DFT results

Hf_Ti^{×} in orthorhombic hafnium titanate [Pnc2, #30] (24 atoms/cell) was studied in HSE06, where its average outward displacement of the defect's nearest neighbors equals 0.121 angstrom and its maximum host-atom displacement equals 0.137 angstrom.
Au_Pd^{×} (4-fold site) in tetragonal AuBa2Pd3Sn4 [P-4m2, #115] (30 atoms/cell) was studied in r²SCAN, where its D(E) averaged from about 0.4 eV below to about 0.4 eV above E_F equals 0.490 states/eV per atom.
Within HSE12, the (10-10) surface of BaCu2Al [R-3m] (12.3 Å film) (remark: doubtful: it includes the strain energy of another functional's geometry) is found to have a surface energy σ of 1.00 J m⁻².
Within TM, Ba3CaMg2 [P4/mmm] (remark: doubtful: it includes the strain energy of another functional's geometry) is found to have a heat of formation of -0.02 eV/atom.
rhombohedral HgS2Zr [R-3m, #166] was studied in PBEsol (remark: doubtful: it relaxed to a cell whose proportions differ from the given one's by over 8%), where its atomic volume equals 23.5 Å^3/atom.
The (100) facet of orthorhombic Al2Ni3 [Fdd2, #43] (6.3 Å thick film) was studied in MACE-MPA-0 (machine-learned potential) (remark: doubtful: the cells may differ in a second way, such as a distortion that only some of them made, so their differences needn't come from the stated change), where its surface energy σ equals 1.89 J m⁻².
The (11-20) facet of hexagonal AgAs2AuCa2 [P-6m2, #187] (4.4 Å thick film) was studied in HSE12s (remark: doubtful: this k-mesh is coarse for a metal), where its ionization potential (IP) equals 4.23 eV.
A 2D slab of monoclinic PdSe4Sn [P2/m, #10] (1L) was studied in HSE06+BSE, where its ground-state direct-exciton binding energy equals 0.486 eV.
Within MACE-MPA-0 (machine-learned potential), VHf2NbC4 [C2/m] is found to have an atomic volume of 11.3 Å^3/atom.
Within PBEsol+SOC, a neutral Ni vacancy in Ni4AuIn [F-43m] (24-atom cell) is found to have a D(E) averaged from about 0.4 eV below to about 0.4 eV above E_F of 1.084 states/eV per atom, a largest atomic spin magnetic moment of 0.237 μ_B and a largest magnitude of the atomic orbital moment μ_L of 0.020 μ_B.
The (11-20) facet of trigonal Al2Hf2Ni3Pd [P3m1, #156] (10.2 Å thick film) was studied in r²SCAN, where its surface energy σ equals 2.17 J m⁻².
monoclinic Cu2HfSe3 [P21/m, #11] was studied in MACE-MPA-0+D3(BJ) (machine-learned potential), where its Hill shear modulus equals 20.21 GPa, its polycrystalline Young's modulus (Hill) equals 50.97 GPa and its Hill-averaged Poisson ratio equals 0.261.
Hg_In (next to 4 As) in monoclinic Al5As5In2P2 [Cm, #8] (on 1 of 6 sublattice sites) was studied in SevenNet-0 (machine-learned potential), where its ΔE_sub equals 0.76 eV.
Within TM, Au substituting for Pd in SrPdGe3 [I4mm] (1 in 5) is found to have a D(E) averaged from about 0.4 eV below to about 0.4 eV above E_F of 0.323 states/eV per atom.
Within WC, orthorhombic Au3CuMg2 [Cmmm, #65] (remark: doubtful) is found to have a D(E) averaged from about 0.4 eV below to about 0.4 eV above E_F of 0.258 states/eV per atom.
Al_Sn in trigonal AuBiSn [P3m1, #156] (on 1 of 9 sublattice sites) was studied in rMS-RPBEl, where its D(E) averaged from about 0.4 eV below to about 0.4 eV above E_F equals 0.489 states/eV per atom.
Within r²SCAN, the (101) facet of tetragonal Al4Mn5Ta [P4/mmm, #123] (11.7 Å thick film) is found to have a surface energy σ of 1.96 J m⁻².
Within PBEsol, the (100) facet of orthorhombic Mo2Nb3W3 [Immm, #71] (9.0 Å thick film) is found to have a surface energy σ of 3.04 J m⁻².
Within HSE06, the (100) facet of monoclinic silver metaborate [C2/c, #15] (8.7 Å thick film) is found to have a calculated band gap E_g of 2.70 eV.
Within r2SCAN+rVV10, a neutral Cl vacancy (site 6 of 8) in W6PCl17 [Imm2] (24-atom cell) (remark: doubtful: the cells may be in different spin or electronic states, so their differences needn't come from the stated change) is found to have a calculated largest eigenvalue gap in the neighborhood of the Fermi level of 0.370 eV and a calculated ε(lowest unoccupied) − ε(highest occupied) of 0.370 eV.
Ag2PdCoF6 [P-1] was studied in PBEsol, where its heat of formation equals -1.20 eV/atom.
Within r²SCAN, Ge_Zn^{×} (4-fold site) in monoclinic GeN4SiZn2 [Pm, #6] (32-atom cell, chemical potentials of the pure elements) is found to have an E_f of 2.87 eV.
V_Cu^{×} in tetragonal As2CuPtSr [P4/nmm, #129] (30-atom cell, chemical potentials of the pure elements) was studied in HSE06 (remark: doubtful: it includes the strain energy of another functional's geometry), where its E_f equals 0.80 eV.
The (001) facet of tetragonal LiLuS2 [I41/amd, #141] (8.1 Å thick film) was studied in HISS+SOC, where its calculated band gap E_g equals 3.23 eV.
Within AM05, rhombohedral CaHf3N [R-3m, #166] is found to have a D(E) averaged from about 0.4 eV below to about 0.4 eV above E_F of 0.773 states/eV per atom.
Within PBEsol, Zn_Ti in half-Heusler GePtTi [F-43m, #216] (on 1 of 8 sublattice sites) is found to have a ΔE_sub of 2.54 eV.
The (101) surface of W5Mo4 [I4/mmm] (11.9 Å film) was studied in HSE06, where its D(E) averaged from about 0.2 eV below to about 0.2 eV above E_F equals 0.585 states/eV per atom.
Within vdW-DF3-opt2, the (110) facet of tetragonal Al3Ni2Ta [P4/mmm, #123] (6.1 Å thick film) is found to have a D(E) averaged from about 0.2 eV below to about 0.2 eV above E_F of 0.663 states/eV per atom.
Within MACE-MPA-0 (machine-learned potential), β-copper pyrovanadate (remark: not the ground state) is found to have a bulk elastic modulus of 36 GPa. Measurements on it find a bulk modulus of 53.9 GPa (single crystal, single-crystal X-ray diffraction in helium).
Sb_Sn (site 2 of 2) in triclinic Se10Sn3Ti2 [P-1, #2] (on 1 of 6 sublattice sites) was studied in LDA (remark: doubtful: it includes the strain energy of another functional's geometry), where its ΔE_sub equals 0.15 eV.
Within AM05, Hf_Ca in tetragonal CaInNY2 [P4/mmm, #123] (doped with 25% hafnium) is found to have a D(E) averaged from about 0.4 eV below to about 0.4 eV above E_F of 0.335 states/eV per atom.
The (11-20) facet of trigonal HgMgTe2 [P3m1, #156] (9.2 Å thick film) was studied in PET-MAD-S 1.6 (machine-learned potential), where its surface energy σ equals 0.26 J m⁻².